Task: estimate the SevenNet-l3i5 (machine-learned potential) result for Ag4SiGeSe2S4 (space group Cm, monoclinic).
Answer: cell volume per atom 23.9 Å^3/atom

Q: What does HSE12s give for Sn8Cu2NiIn (space group I4/mmm, tetragonal)?
A: The cell volume per atom is 23.9 Å^3/atom.

Task: estimate the LDA result for YCd2PO6 (space group R-3).
Answer: heat of formation -2.33 eV atom⁻¹

Task: estimate the SCAN+rVV10 result for Ca4RbKCs2Sb4 (space group I4mm, tetragonal) (remark: doubtful).
Answer: hole effective mass (harmonic mean over directions) 1.092 m_0

Task: estimate the HSE06 result for NiPdCaP2 (space group I-4m2, tetragonal) (+2.4% axial strain in the [001] direction).
Answer: cell volume per atom 15.5 Å^3/atom

Task: estimate the PET-OMAD-S (machine-learned potential) result for PbSrSe2 (space group P4/mmm, tetragonal).
Answer: K_0 46 GPa

Q: What does PET-OMAD-S (machine-learned potential) give for Al5GaN5Sb (space group R3, rhombohedral)?
A: The modulus of rigidity (Hill average) is 73.01 GPa, the Young's modulus (Voigt–Reuss–Hill average) is 186.4 GPa, the elastic constant C11 is 255.5 GPa, the elastic constant C12 is 99.94 GPa, the elastic constant C13 is 71.47 GPa and the elastic constant C33 is 258.0 GPa.

Task: estimate the PET-OMat-S (machine-learned potential) result for BiHfAl (space group P4/nmm, tetragonal).
Answer: softest optical mode frequency at q = 0 (negative if unstable) 55.16 cm⁻¹

Q: What does AM05 give for wurtzite CdS (+1% axial strain in the [0001] direction)?
A: The cell volume per atom is 25.2 Å^3/atom.
As measured, unstrained CdS (P63mc) has a volume of 25.12 Å³/atom (diffraction).

Q: What does HSE06 give for AlFeLa2O6 (space group I4/m, tetragonal) (remark: not the ground state)?
A: The largest local magnetic moment (spin contribution) is 4.146 μB.

Task: estimate the PET-OMat-S (machine-learned potential) result for In2Cu2Co (space group P3m1, trigonal) (under an applied pressure of 4 GPa).
Answer: softest optical mode frequency at q = 0 (negative if unstable) 107.8 cm⁻¹

Q: What does PBEsol give for CuLi2As (space group F-43m, cubic) (remark: without LO-TO splitting)?
A: The maximum zone-center phonon frequency (no LO-TO splitting) is 407 cm⁻¹.

Q: What does PBEsol give for Zn2Sc3Ge (space group P-3m1, trigonal)?
A: The elastic constant C33 is 178.2 GPa, the elastic constant C44 is 37.77 GPa, the Poisson's ratio from the Hill-averaged bulk and shear moduli is 0.279, the v_L (polycrystal) is 5.306 km s⁻¹, the polycrystalline shear wave velocity is 2.940 km s⁻¹ and the elastic Debye temperature θ_D is 373.1 K.

Q: What does PBEsol give for ordered Sn0.5Ge0.5 (space group Pmna, orthorhombic) (+2% strain along the [010] axis, no transverse cell relaxation) (remark: without LO-TO splitting)?
A: The maximum zone-center phonon frequency (no LO-TO splitting) is 254 cm⁻¹.

Task: estimate the PBEsol result for InCu3 (space group P63/mmc, hexagonal).
Answer: heat of formation -0.01 eV atom⁻¹

Task: estimate the PBEsol0+SOC result for In3Ga2AsSb4 (space group R3m).
Answer: theoretical direct band gap 0.496 eV

Q: What does r²SCAN give for PdNb5 (space group Cmmm, orthorhombic) (ε_biax = -1% in the (010) plane)?
A: The softest optical mode frequency at q = 0 (negative if unstable) is 111.2 cm⁻¹.

Task: estimate the PET-OMAD-S+D3(BJ) (machine-learned potential) result for Y2GaInN4 (space group R3m, rhombohedral).
Answer: cell volume per atom 15.3 Å^3/atom

Q: What does r²SCAN give for CsRbLi4F6 (space group Cmmm)?
A: The mass per unit volume is 3.889 g/cm³, the mean nearest-neighbour (NN) spacing is 2.097 Å, the a is 5.568 Å, the b is 9.918 Å, the unit cell dimension c is 5.569 Å and the F-site bond distance averaged over the first neighbor shell is 2.022 Å.

Q: What does PBEsol give for Cu3LaSi (space group P4mm, tetragonal)?
A: The cell volume per atom is 16.7 Å^3/atom.

Task: estimate the PET-OMat-S+D3(BJ) (machine-learned potential) result for Ga2In2SSe3 (space group Pm, monoclinic) (ε_biax = -1% in the (001) plane).
Answer: strain energy per atom 1.501 meV per atom and average in-plane stress (σ_xx + σ_yy)/2 (tensile > 0) -0.952 GPa

Q: What does rVV10 give for IrCrTe (space group Cmcm, orthorhombic) (shear strain of +2.4% between the [010] and [001] directions)?
A: The theoretical E_gap is 0.00 eV.

Task: estimate the PBEsol result for V6Mo3Ti2Cr (space group Immm).
Answer: cell volume per atom 13.8 Å^3/atom

Q: What does r²SCAN give for Ca3PbS4 (space group P4/mmm) (at 2 GPa)?
A: The static dielectric constant is 19.3.